Simulation summary

formula  space group  case  expt.  functional  result
wolframite-type MgWO4  P2/c  Co substituting for W, 12.5% Co  undoped MgWO4 (wolframite, monoclinic, P2/c): band gap = 4.06 eV  HSE06  calculated maximum gap around the Fermi energy 2.447 eV; calculated HOMO-LUMO energy gap ΔEHL 2.447 eV; net spin magnetization integrated over the cell 3 μ_B; highest spin moment of any atom 1.036 μ_B
CoW₅Ta₆  Immm, no. 71  -  -  r²SCAN+rVV10  volume 16.3 A^3/atom
In₂NaI₃  Immm, no. 71  -  -  PET-OMat-S (machine-learned potential)  frequency of the lowest Γ-point optical mode (negative values denote imaginary frequencies) 24.48 cm⁻¹
MnNb₂Ta₂  I4/mmm, no. 139  W(Ta), 1 out of 10  -  r²SCAN+SOC  D(E) averaged from about 0.4 eV below to about 0.4 eV above EF 0.793 states/eV per atom
AgCoHf₄  P4/mmm, no. 123  (110) facet, slab thickness = 6.7 Å  -  mBEEF  net spin moment 0.29 μB/atom
Al₂Co₅Ti₃  P4/mmm, no. 123  (110) facet, slab thickness = 6.2 Å  -  PET-OMat-S (machine-learned potential)  surface energy 1.90 J/m2
Cu₃Ag₂  R3̄m, no. 166  -  -  r²SCAN+D4  ΔHf 0.12 eV atom⁻¹
SrMgAu  Pnma  -  -  PBEsol  Debye temperature ΘD from the average sound velocity 191.6 K
SnGe₃SeTe₃  R3m, no. 160  neutral V(Ge) (site 3 of 3), 32-atom supercell  -  PBEsol  calculated maximum gap around the Fermi energy 0.297 eV; calculated HOMO-LUMO energy gap ΔEHL 0.000 eV
InCu₃Au  Imma, no. 74  (100) facet, slab thickness = 8.2 Å  -  GAM  D(E) averaged from about 0.2 eV below to about 0.2 eV above EF 0.334 states/eV per atom
D022 Pt₃V  I4/mmm, no. 139  (100) facet, slab thickness = 5.8 Å  -  vdW-DF-cx  D(E) averaged from about 0.2 eV below to about 0.2 eV above EF 1.111 states/eV per atom; spin polarisation near the Fermi level 40.39 %; highest spin moment of any atom 1.765 μ_B
Cd3Hg2S4Se  I-4m2  -  -  Stillinger-Weber (force field)  shear modulus (VRH average) 31.97 GPa; Young's modulus (Voigt–Reuss–Hill average) 81.53 GPa; c11 106.2 GPa; c12 31.28 GPa; c13 43.27 GPa; c33 95.73 GPa